Computed values

When Si5Sn3 (P-43m) (P = 2 GPa) is calculated with DFT-PBEsol, the V/N is 24.3 A^3/atom. When CuZnS2 (P3m1) is calculated with PET-MAD-S 1.6 (machine-learned potential), the V/N is 18.5 A^3/atom. We ran CHGNet 0.3.0 (machine-learned potential) on AgLiO6Ta2 (Cmmm) (P = 4 GPa) and found that its V/N is 11.8 A^3/atom. We ran DFT-PBE on FeRu2Sn (Fm-3m) (remark: doubtful) and found that its V/N is 15.1 A^3/atom. Measurements on it find a volume of 14.91 Å³/atom (diffraction). When GeNi2Si (Pmc21) is calculated with DFT (LDA), the V/N is 12.1 A^3/atom. When MnSnO2Br2 (Pmm2) is calculated with vdW-DF-cx, the V/N is 20.2 A^3/atom. When GaO3Sc (I4/mcm) is calculated with SevenNet-l3i5 (machine-learned potential), the V/N is 10.6 A^3/atom. When Hf2NbO6 (P-3m1) (biaxially strained by -3% in the (0001) plane) is calculated with MACE-MPA-0 (machine-learned potential), the V/N is 10.7 A^3/atom. We ran PET-OMat-S (machine-learned potential) on Lu2Ni3Si5 (Ibam) (+2% uniaxial deformation along [010]) and found that its V/N is 14.7 A^3/atom. We ran PET-OMat-S (machine-learned potential) on N3Nb2Ti (C2/m) (biaxially strained by -3.6% in the (001) plane) and found that its V/N is 10.3 A^3/atom. When Al2GaN4Y (P-42m) is calculated with DFT-r2SCAN, the V/N is 12.5 A^3/atom. We ran DFT-PBEsol on CaCd2P2 (P-3m1) (-0.8% uniaxial deformation along [11-20]) and found that its V/N is 21.6 A^3/atom. As measured, unstrained CaCd2P2 (P-3m1) has a volume of 22.28 Å³/atom (diffraction).